When rhombohedral MgGa$_{2}$GeO$_{6}$ in R3, rhombohedral (cell parameters taken from MgGa$_{2}$SnO$_{6}$) is calculated with DFT (r2SCAN), the energy at which optical absorption first reaches 10 per micrometre is 4.342 eV, the reflectance (589 nm) is 11.17 %, the refractive index at 589 nm is 2.004, the Im(ñ) at 589 nm is 0.000, the refractive index at 193 nm is 2.294 and the Im(ñ) at 193 nm is 0.452. When monoclinic TiRh$_{2}$Al$_{5}$ in Cm, monoclinic (under uniaxial strain of +1.6% in the [001] direction) is calculated with r2SCAN+D3(BJ), the average volume per atom is 15 Å³/atom. We ran DFT (r2SCAN) on orthorhombic ZrRhGa in Pnma, orthorhombic and found that its formation energy per atom is -0.9 eV per atom. We ran DFT (r2SCAN) on rhombohedral La$_{2}$NiZrO$_{6}$ in R$\bar{3}$, rhombohedral (remark: not the ground state) and found that its average volume per atom is 13 Å³/atom. We ran N12 on trigonal Ta$_{2}$TiSiC$_{4}$ in P3m1, trigonal (biaxially strained by -2% in the (10$\bar{1}$0) plane) and found that its D(E) averaged from about 0.2 eV below to about 0.2 eV above E$_{F}$ is 0.416 states/eV per atom, its strain-induced change in total energy is 8.990 meV atom⁻¹ and its average in-plane stress (tensile positive) is -5.849 GPa. We ran MS2 on ScPd2Li in Fm-3m (on the lattice of ScPd2Pb) and found that its D(E) averaged from about 0.2 eV below to about 0.2 eV above E$_{F}$ is 0.517 states/eV per atom and its mean magnitude of the group velocity on the Fermi surface is 5.581 10⁵ m/s. When β′-TaRu is calculated with DFT (PBEsol), the reflectance (589 nm) is 52.52 %, the refractive index at 589 nm is 4.234, the Im(ñ) at 589 nm is 2.877 and the refractive index at 193 nm is 1.335. When tetragonal Sr$_{2}$LaSnO in P4/mmm, tetragonal is calculated with SevenNet-0 (machine-learned potential), the wavenumber of the lowest-lying optical phonon at the Brillouin zone centre (negative if imaginary) is 49.44 cm⁻¹. When rhombohedral Pb$_{4}$SnS$_{2}$Se$_{3}$ in R$\bar{3}$m, rhombohedral (biaxially strained by +2% in the (0001) plane) is calculated with DFT (PBEsol), the average volume per atom is 27 Å³/atom. We ran PET-OMat-S (machine-learned potential) on orthorhombic TaMoW$_{6}$ in Cmmm, orthorhombic and found that its average volume per atom is 16 Å³/atom. When C20H10N2 (P-1) at ambient pressure is measured, the volume is 10.24 Å³/atom (100 K, diffraction). We ran rVV10 on triclinic C$_{20}$H$_{10}$N$_{2}$ in P$\bar{1}$, triclinic (under an applied pressure of 3 GPa) and found that its average volume per atom is 9 Å³/atom. When Zr2PdZn in Fm-3m is calculated with DFT (PBEsol), the D(E) averaged from about 0.2 eV below to about 0.2 eV above E$_{F}$ is 1.379 states/eV per atom and the mean magnitude of the group velocity on the Fermi surface is 2.753 10⁵ m/s. When demicheleite-(I) (bismuth thioiodide) in Pnma, orthorhombic is calculated with rev-vdW-DF2 (remark: doubtful), the hole effective mass (harmonic mean over directions) is 0.683 m_e. We ran DFT (r2SCAN) on tetragonal Sn$_{13}$C in I$\bar{4}$m2, tetragonal (under an applied pressure of 1 GPa) and found that its D(E) averaged from about 0.4 eV below to about 0.4 eV above E$_{F}$ is 0.177 states/eV per atom. When trigonal GeP$_{2}$O$_{6}$F$_{2}$ in P$\bar{3}$, trigonal is calculated with DFT (r2SCAN), the hole effective mass (harmonic mean over directions) is 3.016 m_e. When SnZrO3 in P4mm (-1% uniaxial strain along [110]) is calculated with DFT (r2SCAN), the a is 4.062 Å, the c lattice constant is 4.376 Å, the theoretical density is 5.933 g cm⁻³, the shortest center-to-vertex distance in the Sn coordination polyhedron is 2.424 Å and the longest Sn bond length in the first coordination shell is 2.424 Å.